Simulation summary

formula, symmetry, system, functional, mean atomic volume [Å³/atom], expt.
CsTlO2, R3m, -, SOGGA, 17.9, -
Ti4IrRh, P4/mmm, -, LDA, 14.5, -
Sr2PbO4-type cadmium stannate, -, -1.2% (100) biaxial strain, HSE06, 12.5, unstrained Cd2SnO4 (Pbam): volume = 12.51 Å³/atom (diffraction)
Se2PtS6, C2/m, -, PET-OMat-S+D3(BJ) (machine-learned potential), 20.2, -
InSnCu₄, F-43m, -, GGA-PBEsol, 14.8, -
Ti3Ru, Immm, -, MACE-MPA-0 (machine-learned potential), 15.6, -
LuCoPO, P4/nmm, -, r²SCAN, 13.8, -
La₄CuAu₂Ge, Pmm2, -, MACE-MPA-0 (machine-learned potential), 27.4, -
Na₂LiP, P6₃/mmc, -, r²SCAN, 19.9, -
SrNiAuCd, R3m, -, HSE06, 23.8, -
Y2C electride, R-3m, -1.6% biaxial strain in the (0001) plane, HSE12s, 22.5, unstrained Y2C (R-3m): volume = 22.71 Å³/atom (diffraction)
LiSeS7, Cm, -, r2SCAN+D3(BJ), 21.1, -
Co₅Ni, P4/mmm, -, r²SCAN, 10.8, -
ZnCd₂Se₃, P3m1, under uniaxial strain of -1% in the [0001] direction, PBEsol+U, 26.0, -
La₃Zn₂Sn₂, Immm, -, MACE-MPA-0 (machine-learned potential), 28.8, -
wurtzite aluminum nitride, -, -2.25% (11-20) biaxial strain, r²SCAN, 10.1, unstrained AlN (P63mc): volume = 10.43 Å³/atom (diffraction)